Computed values

Crystal, Symmetry, Case, experiment, Functional, Remark, Result
rhombohedral tungsten disulfide, -, "-2.4% uniaxial strain along [1-100], other dimensions held", -, HSE06+D3, -, mean distance to the nearest neighbour 2.372 Å; shortest distance from S to its first shell of neighbours 2.372 Å; longest distance from S to its first shell of neighbours 2.388 Å
LaOsGe₃, #107, -, -, DFT-r2SCAN, -, phonon-limited resistivity at 300 K 33.0 μΩ cm
PtNi₃, #166, +4.5% shear strain between [1-100] and [0001], -, DFT-r2SCAN, -, density of states within about 0.2 eV of the Fermi level 0.929 states/eV per atom; mean Fermi velocity 3.685 10⁵ m/s; spin polarisation near the Fermi level -66.41 %; largest spin moment on one atom 0.900 μB; energy relative to the unstrained cell 7.465 meV/atom; shear stress 4.441 GPa
MgZn₂O₃, #36, -, -, optB88-vdW, doubtful: it includes the strain energy of another functional's geometry, formation energy -2.11 eV/atom
SnVS4, R3m, -, -, r2SCAN+rVV10, -, net magnetic moment 0.17 μB/atom
scandium aluminate, #161, -, "ScAlO3 (perovskite, Pnma): shear modulus 140 GPa (isotropic aggregate value)", DFT-PBEsol, -, hole mass (harmonic mean over directions) 1.088 m_e; shear modulus (Hill average) 103.4 GPa; Young's modulus (Hill average) 262.6 GPa; elastic constant C11 383.6 GPa; elastic constant C12 178.1 GPa
AlBAs₂, #115, -1.6% uniaxial strain along [001], -, PBEsol on HSE06 bands + spin-orbit coupling, doubtful, hole mobility at 300 K (along the stress) 780.3 cm²/(V s)
B11 TiCu, -, +1.5% biaxial strain in the (110) plane, unstrained TiCu (P4/nmm): volume 14.22 Å³/atom (diffraction), EAM (force field), -, volume 15.1 Å³/atom
Be₂ZnCdS₄, #7, on the lattice of Be2ZnCdSe4, -, DFT-r2SCAN, without LO-TO splitting, highest zone-center phonon frequency 465 cm-1
TiGeAs, I4mm, -, -, PET-OMat-S (machine-learned potential), -, bulk modulus 103 GPa
γ-tellurium dioxide, -, -1.2% uniaxial strain along [100], "unstrained TeO2 (alpha, tetragonal paratellurite, P41212): electronic permittivity 5.38 (single crystal, along c, 300 K, FT-IR reflectance); unstrained TeO2 (phase not stated): refractive index 2.26 (at 633 nm, circularly polarised light)", DFT-PBEsol, -, lowest optical phonon at the zone centre (negative if imaginary) 57.76 cm⁻¹; mean electronic relative permittivity 5.522; long-wavelength refractive index (mean over directions) 2.350
CdYZn₄, #191, -, -, MACE-MPA-0 (machine-learned potential), -, shear modulus (Hill average) 29.28 GPa; Young's modulus (Hill average) 76.40 GPa; elastic constant C11 129.7 GPa; elastic constant C12 41.69 GPa; elastic constant C13 38.79 GPa; elastic constant C33 95.15 GPa
Cd₄Hg₂STe₅, #156, -, -, DFT-r2SCAN, -, volume 33.7 Å³/atom
WPt₃In₂, #123, on the lattice of WNi3In2, -, PET-OMat-S (machine-learned potential), without LO-TO splitting, highest zone-center phonon frequency 229 cm-1
Y2O2Se, P-3m1, -1% uniaxial strain along [11-20], -, WC, -, calculated band gap 1.99 eV
Ra₂SrCaBr₈, #12, +3% uniaxial strain along [010], -, DFT-r2SCAN, -, lowest optical phonon at the zone centre (negative if imaginary) -49.54 cm⁻¹; mean electronic relative permittivity 3.099; long-wavelength refractive index (mean over directions) 1.760